A (010) film of ZrSiN2F2 (about 7 Å thick (on the ordered crystal's own axes)) was studied in HSE06@PBE, where its theoretical band-gap energy equals 4.07 eV.
Within LDA+U, Sr2TiMnO6 (P4/mmm) (remark: not the ground state) is found to have a theoretical band-gap energy of 0.00 eV.
tetragonal KInTe2 (I4/mcm, tetragonal) was studied in HSE03, where its theoretical band-gap energy equals 1.55 eV.
Measurements on Sb2Se3 (Pnma) find a band gap of 1.2 eV (300 K). Within HSE06@PBE, orthorhombic Sb2Se3 (Pnma, orthorhombic) is found to have a theoretical band-gap energy of 1.19 eV.
A sheet of Hf3ZrSe8 was studied in PBE0@PBE, where its theoretical band-gap energy equals 2.09 eV.
Within HSE03, the (100) tetragonal Sr2ZrSnO6 surface (P4/mbm, tetragonal) (thickness t = 11.6 Å) is found to have a theoretical band-gap energy of 3.49 eV.
the (100) monoclinic GeSiN2O surface (P2_1, monoclinic) (thickness t = 19.2 Å) was studied in LDA, where its theoretical band-gap energy equals 3.05 eV.
triclinic Al3InP2O10 (P1, triclinic) was studied in HSE06@PBE, where its theoretical band-gap energy equals 4.77 eV.
Within HSE06, monoclinic Mg4HgSSe4 (Cm, monoclinic) is found to have a theoretical band-gap energy of 1.75 eV.
Measurements on LaCl3 (P63/m) find an optical gap of 6.53 eV (10 K, luminescence excitation spectrum). hexagonal LaCl3 (P6_3/m, hexagonal) was studied in GW (G0W0@PBEsol), where its theoretical band-gap energy equals 7.12 eV.
Within PBEsol, orthorhombic TiWSi4 (F222, orthorhombic) is found to have a theoretical band-gap energy of 0.00 eV.
trigonal Si3Sn2C (P321, trigonal) was studied in PBEsol+D3(BJ), where its theoretical band-gap energy equals 0.56 eV.
Within HSE06, Si3Ge5 (Cm) is found to have a theoretical band-gap energy of 0.76 eV.
Within PBEsol, L12 Ni3Pd (Pm-3m) is found to have a theoretical band-gap energy of 0.00 eV.
the (110) tetragonal RuNi surface (P4/mmm, tetragonal) (thickness t = 5.4 Å) was studied in LDA, where its theoretical band-gap energy equals 0.00 eV.
Within r²SCAN+rVV10, monoclinic NiRhAs2Se6 (C2, monoclinic) is found to have a theoretical band-gap energy of 0.00 eV.
the (100) tetragonal Cu2As surface (P4/nmm, tetragonal) (thickness t = 9.4 Å) was studied in LDA+SOC, where its theoretical band-gap energy equals 0.00 eV.
Within PBE, monoclinic AgPTe3 (C2/m, monoclinic) is found to have a theoretical band-gap energy of 0.00 eV.
trigonal ReW2O9 (P-3m1, trigonal) was studied in PBEsol, where its theoretical band-gap energy equals 0.00 eV.
Within PBE, orthorhombic AgNiAu2Sn2 (Cmcm, orthorhombic) is found to have a theoretical band-gap energy of 0.00 eV.
Within r2SCAN, the (010) monoclinic CdZnTe2 surface (Cm, monoclinic) (thickness t = 11.1 Å) is found to have a theoretical band-gap energy of 1.92 eV.
When NaBiS2 (alloy, Fm-3m) is measured, the band gap is 1.4 eV (nanostructure, optical absorption). NaBiS2 (Fdd2) was studied in HSE06@PBE, where its theoretical band-gap energy equals 1.21 eV.
the (010) monoclinic GeSi2N4 surface (P2_1/m, monoclinic) (thickness t = 5.9 Å) was studied in HSE06@PBE, where its theoretical band-gap energy equals 2.96 eV.
A slab cut parallel to the (010) plane of TaWMo (about 14 Å thick, orientation given in the ordered crystal's axes, with ruthenium in place of the outermost molybdenum) was studied in PBE, where its theoretical band-gap energy equals 0.00 eV.